compound	space group	method	remark	formation energy per atom [eV per atom]	experimental value
AuAg5Sn6	P-3m1	r2SCAN	-	0.04	-
BaCa<sub>2</sub>Ag<sub>2</sub>Ga<sub>2</sub>	R-3m	PBEsol	-	-0.33	-
ZnHgSSe	P3m1	HSE06	-	-0.55	-
36H-carborundum	-	HSE06	doubtful: it includes the strain energy of another functional's geometry	-0.31	SiC (phase not stated): formation enthalpy -65.3 kJ/mol (298 K, marked uncertain)
TiNbCo<sub>2</sub>Cu	Ama2	HSE06	-	0.09	-
YSnGe	P6<sub>3</sub>/mmc	HSE06	-	-0.39	-
TiCoPtZn	I-4m2	HSE06	doubtful: it includes the strain energy of another functional's geometry	-0.77	-
Pd<sub>5</sub>Ag<sub>2</sub>Te	I4mm	MS-B86bl	-	-0.15	-
Sc<sub>2</sub>TiO	P6<sub>3</sub>/mmc	HSE06	doubtful: it includes the strain energy of another functional's geometry	-1.50	-
Cu<sub>2</sub>ZnSnS<sub>4</sub> (copper zinc tin sulphide)	Fmm2	LDA	doubtful: it includes the strain energy of another functional's geometry	-0.55	Cu2ZnSnS4 (I-4): formation enthalpy -467.6 kJ/mol
BePb<sub>3</sub>S<sub>4</sub>	I-42m	vdW-DF2	-	-0.67	-
Zr<sub>6</sub>NiBi<sub>2</sub>	P-62m	r2SCAN+rVV10	-	-0.47	-
GeSi<sub>4</sub>C	P3m1	r2SCAN+rVV10	-	0.40	-
TaV<sub>3</sub>Ge<sub>8</sub>	Immm	PET-OMat-S (machine-learned potential)	-	-0.11	-
MgCd<sub>2</sub>Zn<sub>2</sub>O<sub>5</sub>	Cc	SevenNet-l3i5+D3(BJ) (machine-learned potential)	-	-1.50	-
Y4In3GaO12	P-1	HSE06	doubtful: it includes the strain energy of another functional's geometry	-2.72	-
Ti<sub>4</sub>S<sub>2</sub>Te<sub>3</sub>Se<sub>3</sub>	Pm	rVV10	-	-0.90	-
Hf10PdPt	C2/m	r2SCAN+SOC	-	-0.23	-
TiZr<sub>2</sub>C<sub>2</sub>	Immm	AM05	doubtful: it includes the strain energy of another functional's geometry	-0.70	-
Cd<sub>8</sub>SeTe<sub>7</sub>	Pmm2	PET-OMat-S+D3(BJ) (machine-learned potential)	-	-0.37	-
Pb<sub>2</sub>ZrSnO<sub>6</sub>	P4/mmm	SevenNet-l3i5 (machine-learned potential)	-	-1.88	-
cubic zirconium(IV) oxide	-	N12	-	-3.38	ZrO2 (α, monoclinic, P21/c): formation enthalpy -263.04 kcal/mol (single crystal, 298.15 K)
SrB<sub>2</sub>O<sub>3</sub>F<sub>2</sub>	P31m	HSE06	doubtful: it includes the strain energy of another functional's geometry	-3.09	-
Y3Ge7	Cmmm	PBEsol	-	-0.62	-
PbSe<sub>2</sub> (lead diselenide)	Pnma	PBEsol	-	-0.24	-
C8O4Te2	Pca21	HSE06+D3(BJ)	doubtful: it includes the strain energy of another functional's geometry	0.10	-
Ta2ReS6	Cm, monoclinic	vdW-DF3-opt2	-	-1.13	-
Ga<sub>3</sub>AlN<sub>3</sub>As	Pm	WC	doubtful: it includes the strain energy of another functional's geometry	-0.58	-
Te<sub>2</sub>Se	P-3m1	HSE06+D3(BJ)	doubtful: it includes the strain energy of another functional's geometry	0.10	-
VFe<sub>2</sub>S<sub>4</sub>	Cm	r2SCAN	doubtful: the cells may be in different spin or electronic states, so their differences needn't come from the stated change	-0.64	-
MgLa<sub>2</sub>Te<sub>4</sub>	R-3m	PET-MAD-S 1.6+D3(BJ) (machine-learned potential)	-	-1.53	-
TiPSe	Immm	PET-OMat-S (machine-learned potential)	-	-0.89	-